## Cd3 S3 Se2 Te1 Zn3 (space group Cm, no. 8)
PBEsol results
remark: doubtful: it relaxed to a cell whose proportions differ from the given one's by over 8%
calculated width of the largest electronic gap close to EF: 0.718 eV
calculated energy separation between the highest filled and lowest empty states: 0.718 eV

## BaPbCl4 (space group P4/mmm), neutral Cl vacancy, 24-atom cell
HSE06 results
calculated width of the largest electronic gap close to EF: 3.265 eV
calculated energy separation between the highest filled and lowest empty states: 0.587 eV
total spin magnetic moment of the cell: 1 Bohr magnetons
maximum site-projected spin moment: 0.128 Bohr magnetons

## Ba2 La1 O6 Ru1 (space group P-1, no. 2), V_{O}[0] center (site 3 of 3), 30-atom supercell
HSE06 results
remark: not the ground state; doubtful
calculated width of the largest electronic gap close to EF: 0.446 eV

## Al5P4As (space group Cm), neutral F interstitial, 50-atom cell
HSE06 results
calculated width of the largest electronic gap close to EF: 2.100 eV
calculated energy separation between the highest filled and lowest empty states: 0.000 eV

## Cu2 O5 Y2 (space group Pnma, no. 62), Ag_{Cu} center (4-fold site), substitution level 1/8
r2SCAN+D3(BJ)-ATM results
calculated width of the largest electronic gap close to EF: 2.323 eV
calculated energy separation between the highest filled and lowest empty states: 0.000 eV

## Cl2 Li5 P1 S4 (space group Amm2, no. 38)
HSE06 results
calculated width of the largest electronic gap close to EF: 3.815 eV
calculated energy separation between the highest filled and lowest empty states: 3.815 eV

## Pb3 S1 Se3 Sn1 (space group P1, no. 1), S_{Pb}[0] center (site 2 of 3), 32-atom supercell
DD-r2SCANH results
remark: doubtful: the cells may differ in a second way, such as a distortion that only some of them made, so their differences needn't come from the stated change
calculated width of the largest electronic gap close to EF: 0.718 eV
calculated energy separation between the highest filled and lowest empty states: 0.718 eV

## cubic perovskite SrSiO3, Nb_{Si} center, 7.14% Nb substitution
OFR2 results
calculated width of the largest electronic gap close to EF: 2.855 eV
calculated energy separation between the highest filled and lowest empty states: 0.000 eV

## ordered Hg0.375Zn0.625S0.375Se0.625 (space group P3m1, no. 156), Se_{Zn}[0] center (site 4 of 5), 48-atom supercell
HISS results
calculated width of the largest electronic gap close to EF: 1.421 eV
calculated energy separation between the highest filled and lowest empty states: 1.421 eV

## Hf1 S6 Zr2 (space group R-3, no. 148), Sn_{Hf} center, substitution level 1/4
DSH results
calculated width of the largest electronic gap close to EF: 1.713 eV
calculated energy separation between the highest filled and lowest empty states: 1.713 eV

## ordered Ga0.2Al0.8P0.2As0.8 (space group Cm, no. 8), Ge_{As} center (next to 3 Al and 1 Ga), substitution level 1/20
HSE06 results
calculated width of the largest electronic gap close to EF: 1.742 eV
calculated energy separation between the highest filled and lowest empty states: 0.000 eV

## Hf1 S2 Se2 Sn1 (space group P3m1, no. 156), Ta_{Sn} center (next to 6 Se), substitution level 1/8
SOGGA11 results
remark: doubtful: the moment doesn't fit the electron count, so bands are partly filled on this k-mesh
calculated width of the largest electronic gap close to EF: 0.473 eV
calculated energy separation between the highest filled and lowest empty states: 0.000 eV

## ordered In0.5Ga0.5Se0.25Te0.75 (space group P3m1, no. 156)
r2SCAN0 results
calculated width of the largest electronic gap close to EF: 1.391 eV
calculated energy separation between the highest filled and lowest empty states: 1.391 eV

## wolframite-type GaTaO4 (space group P2/c, no. 13), Hg_{Ga} center, substitution level 1/4
AK13 results
calculated width of the largest electronic gap close to EF: 3.167 eV
calculated energy separation between the highest filled and lowest empty states: 0.000 eV
experiment: undoped GaTaO4 (P2/c): band gap 4.61 eV (powder, diffuse reflectance)

## Hf1 Mg1 Mn1 Se4 (space group Imma, no. 74), Ag_{Mn} center, substitution level 1/4
HSE06 results
remark: doubtful: the moment doesn't fit the electron count, so bands are partly filled on this k-mesh
calculated width of the largest electronic gap close to EF: 0.481 eV
calculated energy separation between the highest filled and lowest empty states: 0.000 eV
total spin magnetic moment of the cell: 5 Bohr magnetons
maximum site-projected spin moment: 4.560 Bohr magnetons

## orthorhombic CuGeO3
revPBE0 results
remark: not the ground state
calculated width of the largest electronic gap close to EF: 4.156 eV
calculated energy separation between the highest filled and lowest empty states: 4.156 eV
maximum site-projected spin moment: 0.779 Bohr magnetons
experiment: optical gap 3.5 eV (roughly, at an unstated temperature, from the absorption edge)

## Ba2 O3 Sr1 (space group Fddd, no. 70), N_{O} center (site 1 of 2), substitution level 1/12
HISS results
calculated width of the largest electronic gap close to EF: 3.299 eV
calculated energy separation between the highest filled and lowest empty states: 3.299 eV
total spin magnetic moment of the cell: 1 Bohr magnetons

## Br6 Tl2 Zr1 (space group R-3, no. 148), Hf_{Zr} center, substitution level 1/4
LDA results
calculated width of the largest electronic gap close to EF: 2.450 eV
calculated energy separation between the highest filled and lowest empty states: 2.450 eV

## Cs2SeF2Cl4 (space group I4/mmm), Br substituting for Cl, 1 in 16
HSE06 results
calculated width of the largest electronic gap close to EF: 3.377 eV
calculated energy separation between the highest filled and lowest empty states: 3.377 eV

## C3 F1 La2 Na1 O9 (space group P-6m2, no. 187), N_{O} center (3-fold site), substitution level 1/27
HSE06 results
calculated width of the largest electronic gap close to EF: 3.486 eV
calculated energy separation between the highest filled and lowest empty states: 3.486 eV
total spin magnetic moment of the cell: 1 Bohr magnetons
maximum site-projected spin moment: 0.456 Bohr magnetons

## ordered In0.25Ga0.75Te0.25Se0.75 (space group P3m1, no. 156), Bi_{Te} center, substitution level 1/4
HSE06+D3(BJ) results
calculated width of the largest electronic gap close to EF: 0.395 eV
calculated energy separation between the highest filled and lowest empty states: 0.000 eV

## Cd1 Ge2 O7 Sn1 (space group Imma, no. 74)
r2SCANh results
calculated width of the largest electronic gap close to EF: 2.353 eV
calculated energy separation between the highest filled and lowest empty states: 2.353 eV

## ordered ZnS0.5Se0.375Te0.125 (space group Pmm2, no. 25), Se_{S}[0] center (site 2 of 2), 32-atom supercell
OFR2 results
calculated width of the largest electronic gap close to EF: 1.061 eV
calculated energy separation between the highest filled and lowest empty states: 1.061 eV

## CaGeO3 wollastonite (space group P-1, no. 2), Sc_{Ca} center (site 3 of 3), substitution level 1/6
HSE06 results
calculated width of the largest electronic gap close to EF: 4.915 eV
calculated energy separation between the highest filled and lowest empty states: 0.000 eV